compound & symmetry & method & volume [Å³/atom] & lab value \\
\hline
ZrGeO4 & I41md & DFT (LDA) & 10.9 & ZrGeO4 (I41/a): volume 10.41 Å³/atom (diffraction) \\